When RhTaO4 [I41md, tetragonal] is calculated with r2SCAN, the V/N is 11 Å³/atom.
We ran r2SCAN on Ga [C2/c] (remark: relaxed again into space group Cmcm) and found that its lowest principal value of ρe-ph at 300 K from r2SCAN with any correction for spin-orbit interaction is 7.90 μΩ cm.
When the Y9Al5S21(10-11) surface [R3, rhombohedral] is calculated with r2SCAN, the surface formation energy is 0.8 J/m².
When Ni2MnGa [Fm-3m] is calculated with r2SCAN, the E_f is -0.4 eV/atom. Experimentally, it has a formation enthalpy of -119 kJ/mol (give or take 0.04, by high-temperature direct reaction calorimetry).
We ran r2SCAN on Ba3Ti2O7 [Fmm2, orthorhombic] and found that its calculated minimum vertical gap between the valence and conduction bands is 2.97 eV.
When the LiMgAg3(010) surface [P21/m, monoclinic] is calculated with r2SCAN, the surface formation energy is 0.8 J/m².
We ran PBEsol on PrRe4Si2 [Cmmm, orthorhombic] and found that its V/N is 17 Å³/atom.
When Ti2VC3 [Immm, orthorhombic] is calculated with anisotropic Eliashberg theory in PBEsol, the Tc (aniso. Eliashberg) is 3.2 K.
When Sr3(BO3)2 (strontium orthoborate) [R-3c, rhombohedral] is calculated with HSE06, the total magnetic moment per atom is 0.0 μB per atom.
When Gd2MgPtO6 [P21/c, monoclinic] is calculated with r2SCAN, the mass density is 8.89 g/cc, the decomposition energy (negative if stable) is -1 meV atom⁻¹ and the cohesive energy of the solid is 5.97 eV/atom.
We ran HSE06 on Cs2SnSe3 [C2/m] and found that its calculated minimum vertical gap between the valence and conduction bands is 2.80 eV.
When Cr3Se8 [R-3] is calculated with Meep, on r2SCAN, the wire-grid polarisation extinction ratio for 193 nm light is 15.1 dB and the WGP transmission T (λ = 193 nm) is 25 %.